First-principles data

At the LDA level, monoclinic In2GaAlO6 (space group Cm) (+0.75% uniaxial strain along [010]) shows a m_e* of 0.24 m_0.
Measurements on CoSb2O4 (P42/mbc) find an ordered moment of 3.73 μB (for Co, neutron powder diffraction). According to PBE, CoSb2O4 (space group P42/mbc) has a maximum atom-resolved spin moment of 2.566 μB.
At the PBE level, orthorhombic SrCdPCl (space group Pmm2) (on the lattice of CaCdPCl) shows an avg. NN distance r_NN of 2.677 angstrom and a ⟨d_NN⟩ (Sr site, 2-fold coordination) of 2.708 angstrom.
At the PBEsol level, orthorhombic BaSrTi2O6 (space group Amm2) (+1% biaxial strain in the (001) plane) (remark: doubtful) shows a lowest q = 0 optical phonon frequency ν_opt (minus sign if imaginary) of -136.9 cm-1.
According to PBEsol, orthorhombic Co2FeAl (space group Cmmm) (Cmmm order with 67% unlike pairs) has a density of 7.471 g/cm3, an avg. NN distance r_NN of 2.424 angstrom, an a-axis lattice constant of 5.657 angstrom, a b of 11.28 angstrom and a c-axis lattice parameter of 5.591 angstrom.
At the PBE+D3(BJ) level, orthorhombic WMo3S8 (space group Pmm2) (+1% biaxial strain in the (010) plane) shows a computed smallest valence-to-conduction band gap at the same k-point of 1.416 eV.
In the lab, RbBr (Fm-3m) shows a volume of 40.65 Å³/atom (diffraction). According to PBE, rocksalt RbBr (space group Fm-3m) has a volume per atom of 43.3 A^3/atom.
At the PBE+U level, trigonal Re2Mn4O9 (space group P-3c1) shows a net magnetic moment μ of 0.00 μB per atom.
According to WC, cubic Ba2ZrSnO6 (space group Fm-3m) (on the lattice of Ba2TiSnO6) has an orientationally averaged effective hole mass (harmonic average) of 1.132 m_0.
According to PW91, hexagonal Na3Cl2Br (space group P-6m2) (+1.5% biaxial strain in the (0001) plane) has an elastic strain energy of 1.766 meV per atom and an avg. in-plane stress (+ = tension) of 0.744 GPa.
According to LDA, ZrCrN2 (space group P4/mmm) has a net magnetic moment μ of 0.67 μB per atom.
Experiment gives WO3 (P21/c) a smallest direct gap of 3.5 eV (direct optical gap, photoelectrochemical). At the PBEsol level, hexagonal WO3 (space group P6/mmm) shows a computed smallest valence-to-conduction band gap at the same k-point of 1.340 eV.
According to r2SCAN, A15 Nb3Sb has a lowest q = 0 optical phonon frequency ν_opt (minus sign if imaginary) of 111.5 cm-1.
At the r2SCAN level, vacancy-ordered double perovskite Cs2TeCl6 (space group Fm-3m) (+2% biaxial strain in the (001) plane, other dimensions held) shows a m_e* of 0.72 m_0.
According to MACE-MPA-0 (machine-learned potential), rhombohedral Sc2Hf3C4O (space group R3m) has a lowest q = 0 optical phonon frequency ν_opt (minus sign if imaginary) of 67.61 cm-1.
At the PBEsol level, cubic Sc3TiN4 (space group Pm-3m) (remark: doubtful) shows an electronic density of states near the Fermi level (within about 0.2 eV) of 0.160 states/eV per atom.